Calculated properties

As measured, Ba2CuIO2 (P21/m) has a volume of 28.10 Å³/atom (diffraction). At the r²SCAN level, Ba2CuIO2 (#59) shows an average volume per atom of 30 Å3/atom.